First-principles data

Calculations on AuKRbAs (space group P21/m) (in the unit cell of RbKAgAs) with DD-PBE0 yield a calculated band gap of 1.73 eV.
With HSEsol, we obtain for MgAgCl3 (space group P-31m) (+1.2% biaxial strain in the (11-20) plane) a calculated band gap of 4.45 eV.
With HSE06, we obtain for GeSi5 (space group P3m1) (-1.5% isotropic strain within the (0001) plane) a calculated band gap of 0.98 eV.
Calculations on Cu2V3 (space group I4/mmm) (P = 4 GPa) with HSE06 yield a calculated band gap of 0.00 eV.
Calculations on Zn2MgO3 (space group I-4m2) (P = 4 GPa) with TM yield a calculated band gap of 1.40 eV. In experiments on Zn2MgO3 (alloy, P63mc), the band gap is 3.99 eV (film, optical transmission).
Calculations on Mo2AlRh (space group I4/mmm) with optPBE-vdW yield a calculated band gap of 0.00 eV.
Calculations on B2PAs (space group P-4m2) (+3% shear strain between [100] and [001]) with PBEsol yield a calculated band gap of 0.74 eV.
With HSE06, we obtain for Pt3W (space group Pm-3m) (in the unit cell of WNi3) a calculated band gap of 0.00 eV.
Calculations on ScNbO4 (space group P21/c) with PBEsol yield a calculated band gap of 2.11 eV. In experiments on ScNbO4 (monoclinic wolframite-type, P2/c), the band gap is 4.8 eV (powder, UV-vis diffuse reflectance).
With LDA, we obtain for NbZrCN (space group Pmma) a calculated band gap of 0.00 eV.
Calculations on ordered Mg0.5Zn0.5Se (space group P-4m2) (P = 2 GPa) with SOGGA yield a calculated band gap of 1.89 eV.
With HSE06, we obtain for IrRu2MnV2 (space group I4/mmm) (remark: not the ground state) a calculated band gap of 0.00 eV.
Calculations on ZnIr3 (space group Cmmm) with HSE12 yield a calculated band gap of 0.00 eV.
With r²SCAN+D3(BJ), we obtain for ordered WZrS3.5Se0.5 (space group P3m1) a calculated band gap of 0.00 eV.
With HSE06, we obtain for CrMo2S2Se4 (space group P3m1) (-2% isotropic strain within the (0001) plane) (remark: not the ground state; doubtful: the gap is so narrow that the bands may be crossed or inverted) a calculated band gap of 0.10 eV.
With r²SCAN+D3(BJ)-ATM, we obtain for ordered In0.5Ga0.5As0.5P0.5 (space group P-4m2) (+1.5% strain applied along the [001] axis) a calculated band gap of 0.83 eV.
Calculations on SnLa4Se3 (space group I4/mmm) (-0.8% strain applied along the [100] axis) with HSE06 yield a calculated band gap of 0.00 eV.
With HSE06, we obtain for Zn2PbRb2S4 (space group C2/m) a calculated band gap of 2.32 eV.
Calculations on Al8NP7 (space group P-4m2) with evGW0@r²SCAN yield a calculated band gap of 1.71 eV.
With PBEsol, we obtain for GaP (space group P63/mmc) a calculated band gap of 0.00 eV. Experiment gives GaP (zincblende, F-43m) a band gap of 2.35 eV (0 K).
Calculations on chalcopyrite MgSiN2 (space group I-42d) (+4.5% uniaxial strain along [110], other dimensions held) with r2SCAN yield a calculated band gap of 4.02 eV. As measured, unstrained MgSiN2 (wurtzite-type superstructure, orthorhombic, Pna21) has a band gap of 5.6 eV (powder, X-ray absorption and emission spectroscopy).
With HSE06, we obtain for Al2NP (space group Pmc21) (-3% isotropic strain within the (010) plane) a calculated band gap of 1.20 eV.
With HSE06, we obtain for TiW2SiC4 (space group P3m1) (-1% isotropic strain within the (0001) plane) a calculated band gap of 0.00 eV.
With HSE06, we obtain for ordered Mg0.5Zn0.25Cd0.25Te (space group Pm) (-1.2% isotropic strain within the (001) plane) a calculated band gap of 2.42 eV.